optB88-vdW run on orthorhombic PtSi, (0 1 0) facet, thickness t = 3.6 Å finished: work function = 5.28 eV [experiment: PtSi (Pnma): work function 4.97 eV]
vdW-DF-cx run on rutile VO₂, chromium incorporated on the vanadium sublattice, dopant: Cr, 12.5% finished: density of states within about 0.4 eV of the Fermi level = 0.507 states/eV per atom, spin polarisation near the Fermi level = 79.90 %, net spin moment of the cell = 8.941 μB, largest spin moment on one atom = 2.443 μB
PET-OMat-S (machine-learned potential) run on wurtzite AlP in P6₃mc, no. 186, (101̄0) facet, thickness t = 16.7 Å finished: surface energy = 0.79 J/m2
r²SCAN+D4 run on In₂NP in Pmc2₁, no. 26, (1 1 0) facet, thickness t = 10.0 Å finished: ionization potential = 5.43 eV
PBEsol run on indium gallium phosphide (In₂GaP₃) in Imm2, no. 44, (0 1 0) facet, thickness t = 12.1 Å finished: mean distance to the nearest neighbour = 2.423 Å, distance between the film's outermost nuclei = 10.41 Å, shortest distance between two atoms = 2.361 Å
r2SCAN run on lead silicide (PbSi₅) in P3m1, no. 156, aluminum incorporated on the lead sublattice, sublattice concentration 1/4 finished: density of states within about 0.4 eV of the Fermi level = 0.091 states/eV per atom
PET-MAD-S 1.6+D3(BJ) (machine-learned potential) run on 2H-WSSe in P63mc, sheet, 3 layers finished: cleavage energy = 0.52 J/m2
LDA run on molybdenum vanadium sulfide (MoVS₄) in P6̄m2, no. 187, neutral sulfur-site vacancy (next to 3 V), relative to the pure elements, supercell of 24 atoms (remark: doubtful: it includes the strain energy of another functional's geometry) finished: formation energy = 2.20 eV
PBE+D3(BJ) run on zirconium titanium tin telluride (ZrTi₂SnTe₈) in P2/m, no. 10, neutral titanium-on-tellurium antisite (next to 2 Ti and 1 Zr), 24 atoms per supercell finished: density of states within about 0.4 eV of the Fermi level = 0.613 states/eV per atom
HSE06@PBE run on BSbO₄ in I4̄, no. 82 finished: theoretical band gap = 4.63 eV
LDA run on CsCl-type RuSi in Pm-3m, (110) surface, 12.5 Å film finished: work function = 5.36 eV
PET-OMAD-S (machine-learned potential) run on Te₃Se₅ in Pm3̄m, no. 221 finished: bulk modulus = 70 GPa
PBEsol run on CuZn in R-3m finished: density of states within about 0.4 eV of the Fermi level = 0.247 states/eV per atom, Drude plasma energy (mean over directions) = 9.728 eV, Drude plasma energy (in the basal plane) = 9.735 eV, Drude plasma energy (along c) = 9.714 eV, resistivity times mean free path, ρλ (mean over directions) = 7.083 10⁻¹⁶ Ω m², resistivity times mean free path, ρλ (in the basal plane) = 7.082 10⁻¹⁶ Ω m²
MACE-MPA-0 (machine-learned potential) run on W₂MoGeSi₅ in Cm, no. 8, neutral molybdenum-on-tungsten antisite (next to 3 Ge and 7 Si), relative to the pure elements, supercell of 27 atoms finished: formation energy = -0.47 eV
PBEsol run on InAl₂As₂Sb in Imm2, no. 44, (0 1 0) facet, thickness t = 8.5 Å finished: surface energy = 0.64 J/m2
revTPSS run on ordered Hg₀.₈Zn₀.₂Se in R3m, no. 160, (112̄0) facet, thickness t = 8.7 Å finished: theoretical smallest direct gap = 0.845 eV
r2SCAN run on ordered W₀.₅Mo₀.₅S₁.₂₅Se₀.₇₅, iodine incorporated on the selenium sublattice (site 2 of 3) in a sheet, dopant: I, 11.1% finished: net spin moment of the cell = 1 μB, largest spin moment on one atom = 0.701 μB
PBE+D3 run on ordered Cd₂Sn₀.₅Si₀.₅O₄ in P2/m, no. 10 finished: formation energy = -1.68 eV/atom
MACE-MPA-0 (machine-learned potential) run on W₃GeSi₅ in C2, no. 5, (0 0 1) facet, thickness t = 19.9 Å finished: surface energy = 1.79 J/m2
PBE run on scandium tantalum boride (ScTaB₄) in Pmmm, no. 47, zirconium incorporated on the scandium sublattice, sublattice concentration 1/4 finished: density of states within about 0.4 eV of the Fermi level = 0.142 states/eV per atom
r²SCAN+D3(BJ) run on 2H-WS₂ in P6₃/mmc, no. 194, at a (0001) biaxial strain of +2.4% finished: theoretical widest gap near the Fermi level = 0.840 eV, theoretical gap between filled and empty levels = 0.840 eV [experiment: unstrained WS2 (2H, P63/mmc): band gap 1.35 eV (single crystal, 300 K, indirect, optical absorption)]
MACE-MPA-0 (machine-learned potential) run on rhenium tungsten oxide (Re₂WO₉) in P3̄m1, no. 164 finished: volume = 13.9 Å³/atom
HSE06@PBE run on sodium zinc selenide (Na₂ZnSe₂) in Ibam, no. 72, nitrogen incorporated on the selenium sublattice, dopant: N, 25% (remark: doubtful) finished: theoretical widest gap near the Fermi level = 1.233 eV [experiment: undoped Na2ZnSe2 (Ibam): band gap 2.9 eV (powder, diffuse reflectance)]
PBE run on WZrSi2 in Pmc21, (010) surface, 15.0 Å film finished: density of states within about 0.2 eV of the Fermi level = 0.680 states/eV per atom